At the r2SCANh level, Mo8Sc7FeBa16O48 (I4/mmm) shows a cell volume per atom of 13.6 Å^3/atom.
At the r²SCAN level, Nb3TiO6 (R-3) shows a cell volume per atom of 13.1 Å^3/atom.
According to r2SCAN+rVV10, PbFCl-type PrOCl (P4/nmm) has a cell volume per atom of 18.8 Å^3/atom. In experiments on it, the volume is 18.63 Å³/atom (diffraction).
At the r2SCANh level, RuSn15Mg16O48 (R3) shows a cell volume per atom of 11.1 Å^3/atom.
According to r²SCAN, Hf2S3 (C2/m) has a cell volume per atom of 19.7 Å^3/atom.
According to r²SCAN, kappa-phase Mo4Hf9Si has a cell volume per atom of 19.9 Å^3/atom.
According to HSE, UCa3O6 (R-3) has a cell volume per atom of 15.2 Å^3/atom. Experimentally, UCa3O6 (P21) has a volume of 14.16 Å³/atom (diffraction).
At the r²SCAN level, Nb31PdN32 (Pm-3m) shows a cell volume per atom of 10.8 Å^3/atom.
According to GGA-PBEsol, Ag16Y15SbSe32 (P1) has a cell volume per atom of 23.7 Å^3/atom.
According to r2SCAN+rVV10, C6H6O8N4F4 (P21/c) has a cell volume per atom of 9.8 Å^3/atom. Measurements on it find a volume of 10.50 Å³/atom (293 K, diffraction).
At the r²SCAN level, AuF (Fm-3m) shows a cell volume per atom of 15.4 Å^3/atom.
At the r²SCAN level, TiAl2Ca3Si3O13F2 (Cc) shows a cell volume per atom of 11.1 Å^3/atom.